According to GW (G0W0@PBE), elemental iron (Fm3̄m) has a theoretical band gap of 0.0 eV. Experiment gives Fe (Im-3m) a band gap of 0 eV (a metal, no gap). At the PBEsol+D3(BJ) level, Li₅SbO₅ (C2/m) shows a theoretical lowest direct band-gap energy E_dir of 3.571 eV. At the N12 level, Sc4SSe5 (C2/m) (+1.6% uniaxial strain along [100]) shows a N(E) within ~0.2 eV of E_F of 0.140 states/eV per atom. According to HSE06 hybrid DFT, SrNiCl₆ (R3̄) has a bulk modulus B_0 of 22 GPa. At the MACE-MPA-0+D3(BJ) (machine-learned potential) level, AsS (C2/c) (at 3 GPa) shows a cell volume per atom of 22 Å³ per atom. Experimentally, AsS (C2/c) at ambient pressure has a volume of 25.08 Å³/atom (diffraction). At the r²SCAN+rVV10 level, Pt2Cu7 (P-31m) shows a ΔE_f of -0.1 eV per atom. At the r2SCAN meta-GGA level, ordered CuIn₀.₅Al₀.₅O₂ (P2/m) (+0.5% isotropic strain within the (100) plane) shows a maximum distance from O to its first-shell neighbors of 2.183 Å and a strain component in the direction normal to (100) of -0.515 %. According to OFR2, Ta₃Y₂S₆ (R32) has a N(E) within ~0.4 eV of E_F of 0.583 states/eV per atom. According to r2SCAN meta-GGA, TaPt6Sn (P4/mmm) (-3% biaxial strain in the (001) plane) has a strain component in the direction normal to (001) of 3.490 %. At the rev-vdW-DF2 level, Ge₃Bi₂Te₆ (R3m) (-0.75% strain applied along the [112̄0] axis) shows a theoretical band gap of 0.0 eV. When unstrained Ge3Bi2Te6 (R-3m) is measured, the band gap is 0.24 eV (0 K, intrinsic conductivity against temperature). According to DFT (PBEsol), Zn2Cd2SeTe3 (Amm2) has a cell volume per atom of 29 Å³ per atom. According to DFT-LDA, HgRhF₆ (R3̄) (remark: doubtful: the smearing may have much effect on the result) has a spin polarization near E_F of -80.40 % and a max. atomic spin moment m_s of 0.545 Bohr magnetons. According to r2SCAN meta-GGA, rhombohedral dibismuth tritelluride (R3̄m) has a theoretical lowest direct band-gap energy E_dir of 0.650 eV. Measurements on it find a smallest direct gap of 0.18 eV. At the HSE06+D3 level, AuS2Cl (C2221) (+1% uniaxial strain along [100]) shows an average Poisson strain of -0.366 %. According to TPSS, Pb₆Si₃C (R3m) has a N(E) within ~0.2 eV of E_F of 0.244 states/eV per atom. At the HSE12 level, CsKPdSi2 (P3m1) (on the lattice of CsRbPdSi2) shows a theoretical lowest direct band-gap energy E_dir of 1.164 eV.